formula  space group  system  lab value  theory  volume [Å³ per atom]
ordered Hf0.5Ti0.5S0.25Se1.75  No. 156  +1% biaxial strain in the (0001) plane  -  HSE06+D3(BJ)  22.1
Sr2Mg3O5  No. 71  -  -  hybrid DFT (HSE06)  12.9
La2SnTe  No. 166  -  -  hybrid DFT (HSE06)  35.1
ZrTiO4  C2  +1.5% biaxial strain in the (001) plane  -  DFT-PBEsol  13.0
VTiTaO6  No. 102  -  -  DFT-PBEsol  10.7
CoInSn4  No. 123  -  -  DFT-PBEsol  24.1
ordered InP0.25As0.25Sb0.5  No. 25  at 6 GPa  -  MS1  28.2
W3VSi4  No. 47  -  -  DFT (r2SCAN)  13.9
B19 TiPd  No. 51  -  TiPd (Pm-3m): volume = 16.08 Å³/atom (diffraction)  DFT-PBEsol  15.1
Zr6Si2Al  No. 189  -  -  r2SCAN-L  20.3
Sc4Au3In  R-3m  at 3 GPa  -  HISS  19.6
HfSeH2  No. 166  -  -  optB88-vdW  12.9
Co4Pt  No. 87  -  -  GAM  12.2
Cu4Zn2Ge2Se5S3  P1  -  -  DFT-PBEsol  20.1
ordered Mg0.5Hg0.5Te  No. 156  at 2 GPa  -  WC  32.5
CaZnO2  R-3m  -  -  SevenNet-l3i5 (machine-learned potential)  16.6
Ti2N2Se  P-3m1  -  -  DFT-PBEsol  12.6
RhSn2  Fm-3m  +1% biaxial strain in the (001) plane  unstrained RhSn2 (I4/mcm): volume = 19.37 Å³/atom (diffraction)  WC  21.4
AlB7N8  P3m1  -1% biaxial strain in the (0001) plane  -  GFN1-xTB (tight binding)  6.4
In2Al5P7  R3m  -  -  r2SCAN+D4  21.7
BeCdGe2P4  I-4  -  -  PET-OMAD-S (machine-learned potential)  19.6
MgY2Ag  No. 123  -  -  PET-MAD-S 1.6 (machine-learned potential)  25.8
Ti3MoC2N2  No. 65  -  -  r2SCAN-L  9.9
Sc3GaN4  Cmmm  -  -  hybrid DFT (HSE06)  10.9